Simulation summary

DFT-r2SCAN run on PtAgNi2Al4 (Amm2) finished: volume per atom = 13.5 Å3/atom
r²SCAN+rVV10 run on CrGaSe3 (P21/m), ISPIN = 1 finished: volume per atom = 20.6 Å3/atom; vs measured: CrGaSe3 (Pnma): volume = 23.41 Å³/atom (diffraction)
DFT (LDA) run on CdNb2O6 (C2/m), (001) in-plane biaxial strain of -2.4% finished: theoretical VBM–CBM gap = 3.10 eV
PET-OMat-S (machine-learned potential) run on RuNi3Cu4 (P-4m2) finished: ΔEf = 0.14 eV atom⁻¹
DFT-r2SCAN run on Eu4Sb2O (I4/mmm), (001) in-plane biaxial strain of +2.4%, no out-of-plane cell relaxation (remark: doubtful: the average over energy may be far from the value at the Fermi level itself, and can even change the other way) finished: DOS near EF (about ±0.2 eV) = 0.376 states/eV per atom
DFT-PBEsol run on W2IrPtNi2 (P4mm) (remark: without LO-TO splitting) finished: highest Γ-point phonon frequency = 253 cm⁻¹
DFT (LDA) run on UHg2 (P6/mmm), (0001) in-plane biaxial strain of +3.6% finished: magnetic moment per atom = 1.04 μB/atom
BLYP run on TaPt2Se4STe (Cm) finished: DOS near EF (about ±0.2 eV) = 0.443 states/eV per atom
SevenNet-l3i5 (machine-learned potential) run on Sr4Ga2C (I41/amd) finished: G_Hill = 19.24 GPa, Hill-averaged Young's modulus = 48.30 GPa, elastic stiffness constant C11 = 60.19 GPa, elastic stiffness constant C12 = 18.02 GPa, elastic stiffness constant C13 = 23.39 GPa, elastic stiffness constant C33 = 46.79 GPa
AM05 run on Ti2NbVO8 (P2/m), (001) in-plane biaxial strain of +1.5% finished: magnetic moment per atom = 0.17 μB/atom
DFT-HSE06 run on YCo (Cmcm), -3% [100] uniaxial strain, lateral dimensions fixed finished: theoretical VBM–CBM gap = 0.00 eV
DFT-r2SCAN run on Zr2Si (I4/mcm) finished: volume per atom = 19.4 Å3/atom; vs measured: volume = 19.39 Å³/atom (diffraction)
DFT-HSE06 run on PdNiSn (P4/nmm) finished: ΔEf = -0.45 eV atom⁻¹
PBEsol+DMFT run on ZrPdSi (Pnma) finished: largest long-lived d-shell local moment in the paramagnetic state = 0.000 Bohr magnetons, largest instantaneous d-shell magnetic moment = 0.795 Bohr magnetons, quasiparticle mass renormalization = 1.008
DFT-HSE06 run on SrNb2O6 (P-31m), (0001) in-plane biaxial strain of -2.4% (remark: doubtful) finished: hole effective mass mh* harmonically averaged over directions = 1.371 mₑ
DFT-PBEsol run on Ru3CuAl4 (Pmmm) finished: volume per atom = 13.2 Å3/atom
SevenNet-l3i5 (machine-learned potential) run on NbMoSi3C5 (R3m) finished: volume per atom = 11.7 Å3/atom
rVV10 run on C20H10N4S2 (P-1), under an applied pressure of 2 GPa finished: wavenumber of the lowest-lying optical phonon at the Brillouin zone centre (negative if imaginary) = 26.51 cm⁻¹
r²SCAN-L run on CoPt4 (I4/mmm) finished: volume per atom = 14.8 Å3/atom
DFT-r2SCAN run on YAuGa (C2/m) finished: Debye temperature from elastic wave velocities = 281.6 K
MACE-MPA-0 (machine-learned potential) run on FeCo2PtN (P4/mmm), under an applied pressure of 3 GPa finished: volume per atom = 10.7 Å3/atom
DFT-PBEsol run on Nb3VO10 (P1), (001) in-plane biaxial strain of -1.6% finished: theoretical VBM–CBM gap = 2.02 eV
DFT-PBEsol run on TiMo3N4 (P2/m) finished: theoretical VBM–CBM gap = 0.00 eV
DFT-r2SCAN run on Cd2Ga2O5 (R3m) (remark: doubtful) finished: hole effective mass mh* harmonically averaged over directions = 1.092 mₑ